Calculated properties

| formula | space group | theory | result | experiment |
|---|---|---|---|---|
| KLi2F3 | Immm | HSE06 | calculated smallest direct gap 9.53 eV | - |
| rutile FeF2 | - | r2SCAN+U | calculated smallest direct gap 3.10 eV | - |
| Co2O(PO4) | I41/amd | r²SCAN | net spin moment 0.0 μB/atom | - |
| Li2ThO3 | C2/c | r²SCAN | volume 14 Å³ per atom | - |
| Mn3Ni4Ga | P4/mmm | r²SCAN | epitaxial strain on silicon (001) at the optimal symmetry-conserving lattice match 3.7 %; smallest commensurate supercell area on Si(001) with at most 2% strain 148 Å²; epitaxial strain on Si(001) (best simple symmetry-preserving lattice match) 3.7 %; ε_misfit on Si(001) (best simple lattice match) 3.7 % | - |
| BaGdFe2O5 | P4/mmm | r²SCAN | ρ 6.99 g/cm3; signed distance to the hull of all other phases (positive above) 24 meV atom⁻¹; E_coh 5.82 eV/atom | - |
| FeF3 | P-31c | r2SCAN+U | formation enthalpy -2.6 eV/atom | FeF3 (trigonal, R-3c): formation enthalpy = -1042 kJ/mol |
| MnNi5Sb2 | P4/nmm | PBE | maximum atomic magnetic moment μ_max 3.12 Bohr magnetons; Js 0.00 T; magnitude of the spin polarization at the Fermi level 0.0 %; energy advantage of parallel spin alignment over the best alternative arrangement -257 meV per magnetic atom | - |
| LiMnO2 | I41/amd | r2SCAN+U | volume 9 Å³ per atom | LiMnO2 (Pmmn): volume = 9.23 Å³/atom (diffraction) |
| Sc2Ni6B | Fm-3m | r²SCAN | ρ 7.10 g/cm3; signed distance to the hull of all other phases (positive above) -16 meV atom⁻¹; E_coh 5.17 eV/atom; density of states at the Fermi level 0.53 per eV per atom | - |
| LaMnSbO | P4/nmm | PBE | volume 21 Å³ per atom | - |
| La2Mn2Co13Br2 | P321 | r²SCAN | in-plane strain for the best simple symmetry-conserving match to the (0001) surface of hexagonal BN 0.3 % | - |
| YSeF | P4/nmm | r²SCAN | calculated smallest direct gap 1.49 eV | - |
| CsCaBi | P4/nmm | r²SCAN | volume 46 Å³ per atom | - |
| CaMnSi | P4/nmm | r²SCAN | maximum atomic magnetic moment μ_max 3.75 Bohr magnetons; Js 0.00 T; energy advantage of parallel spin alignment over the best alternative arrangement -297 meV per magnetic atom | ordered moment = 3.27 μB (powder, for Mn, neutron diffraction) |
| MnCl | Cmcm | r2SCAN+U+rVV10 | minimal coincident interface area (MCIA) with ZnO(0001) at 2% tolerance 54 Å²; epitaxial strain on ZnO(0001) (best simple match) 6.7 % | - |